Simulation summary

Within WC, a neutral sodium-on-tantalum antisite (site 2 of 2) in trigonal NaSr$_2$Ta$_3$O$_9$ (P$\bar{3}$m1, #164) (30-atom cell, μ$_i$ = μ$_i$(pure element)) (remark: doubtful: it includes the strain energy of another functional's geometry) is found to have a defect formation enthalpy ΔH$_f$ of 1.27 eV.

The (010) surface of monoclinic Y$_5$ScN$_6$ (C2/m, #12) (d$_{slab}$ = 5.1 Å) was studied in PBEsol (remark: doubtful), where its work function equals 2.76 eV.

Within BEEF-vdW, a neutral Zn vacancy in ZnGa2S2Te2 (P1) (35-atom cell, from the pure elements) (remark: doubtful: it includes the strain energy of another functional's geometry) is found to have a defect formation enthalpy ΔH$_f$ of 1.83 eV.

tetragonal SrCu$_2$O$_2$ (I4$_1$/amd, #141) was studied in RS-DDH, where its calculated largest energy gap near the Fermi level equals 3.449 eV and its calculated gap between the highest occupied and lowest unoccupied levels equals 3.449 eV. In the lab, it shows a band gap of 3.34 eV (polycrystal, spectroscopic ellipsometry).

A sheet of MoTe2 (P-6m2) (2 layers) was studied in rVV10 (remark: doubtful), where its hole eff. mass (directional harmonic avg.) equals 4.888 m0.

Within PBEsol, the (10$\bar{1}$1) surface of rhombohedral Pt$_3$Te$_2$ (R32, #155) (d$_{slab}$ = 14.1 Å) is found to have a work function of 4.51 eV.

Within PBEsol, oxygen at the nitrogen position (site 6 of 8) in monoclinic Zn$_3$Al$_2$Si$_3$N$_8$ (Pm, #6) (1 in every 16 substituted) is found to have an average DOS within approximately ±0.4 eV of the Fermi level of 0.185 states/eV per atom.

Within PBEsol, iron at the ruthenium position in trigonal Ba$_3$CaRu$_2$O$_9$ (P$\bar{3}$m1, #164) (dopant: Fe, 16.7%) (remark: doubtful: a missing or small moment may come from starting with too little spin, or none) is found to have an electron spin polarization in an energy window around E$_F$ of -3.31 %.

Within r2SCAN+SOC, orthorhombic WMoIrAg (Pmm2, #25) is found to have a ΔE$_f$ of 0.20 eV per atom.

Within PBEsol, orthorhombic Au$_5$Ag$_6$Sn (Immm, #71) is found to have a mean atomic volume of 17.2 Å³ per atom.

Within HSE06+D3(BJ), a freestanding sheet of monoclinic Ga$_4$Se$_3$S (C2/m, #12) (thickness of 2 layers) is found to have a calculated band gap of 2.50 eV.

Within HSE06+D3, monoclinic SnPt$_3$S$_2$Se$_6$ (Pm, #6) is found to have an average spacing between neighboring layers of 5.733 angstrom.

Within HSE06, Ge substituting for As (8-fold site) in CsMg4As3 (P4/mmm) (1 in 12) (remark: doubtful: it includes the strain energy of another functional's geometry) is found to have a substitutional energy of 2.26 eV.

Chlorine at the selenium position in orthorhombic MgCd$_3$SeTe$_3$ (Amm2, #38) (1 in every 4 substituted) was studied in PBEsol, where its calculated largest energy gap near the Fermi level equals 0.611 eV and its calculated gap between the highest occupied and lowest unoccupied levels equals 0.000 eV.

ZrTiSi2Se2 (P4mm) was studied in CAM-B3LYP (remark: doubtful), where its calculated largest energy gap near the Fermi level equals 1.845 eV and its calculated gap between the highest occupied and lowest unoccupied levels equals 1.845 eV.

A freestanding sheet of monoclinic AlB$_3$N$_2$P$_2$ (Cm, #8) (thickness of 2 layers) was studied in HSE12, where its calculated band gap equals 2.83 eV.

Palladium at the tantalum position in wolframite-type GaTaO$_4$ (P2/c, #13) (1 in every 4 substituted) was studied in r2SCAN, where its cell parameter a equals 4.551 angstrom, its b equals 5.558 angstrom, its length of lattice vector c equals 4.995 angstrom, its average bond length at the dopant site (6 nearest neighbors) equals 1.989 angstrom and its per-atom volume change ΔV/V$_0$ equals -0.661 %.

Within HSE06, the (001) surface of monoclinic FrCdI$_3$ (C2/m, #12) (d$_{slab}$ = 12.2 Å) is found to have a calculated band gap of 4.12 eV.

monoclinic Mg$_2$Cd$_2$ZnS$_5$ (Cm, #8) was studied in HSE06, where its cell parameter a equals 13.36 angstrom, its b equals 4.026 angstrom, its length of lattice vector c equals 9.883 angstrom, its mass density equals 3.579 g/cc, its avg. NN distance r$_{NN}$ equals 2.430 angstrom and its angle between the a and c axes of the conventional cell equals 119.4 degrees.

The (010) surface of monoclinic Hf$_3$BSe$_3$ (P2$_1$/m, #11) (d$_{slab}$ = 7.1 Å) was studied in HSE06 (remark: doubtful), where its calculated band gap equals 0.22 eV.

Nb substituting for Ge in stannite-type copper zinc germanium sulfide (substitution level 1/5) was studied in PBEsol, where its total spin magnetic moment of the cell equals 0.963 μ_B and its maximum spin magnetic moment on a single atom equals 0.521 μ_B.

The (110) surface of orthorhombic Cu$_2$HgGeSe$_2$Te$_2$ (Fmm2, #42) (d$_{slab}$ = 6.0 Å) was studied in HSE06, where its calculated minimum direct band gap equals 1.352 eV.

Within HSE06, the (001) surface of orthorhombic ZrPdSb (Pnma, #62) (d$_{slab}$ = 15.8 Å) is found to have a work function of 3.70 eV.

A neutral zinc-site vacancy (site 1 of 2) in monoclinic Cd$_3$Zn$_2$SSe$_4$ (Cm, #8) (30-atom cell, μ$_i$ = μ$_i$(pure element)) was studied in PBEsol, where its defect formation enthalpy ΔH$_f$ equals 3.23 eV.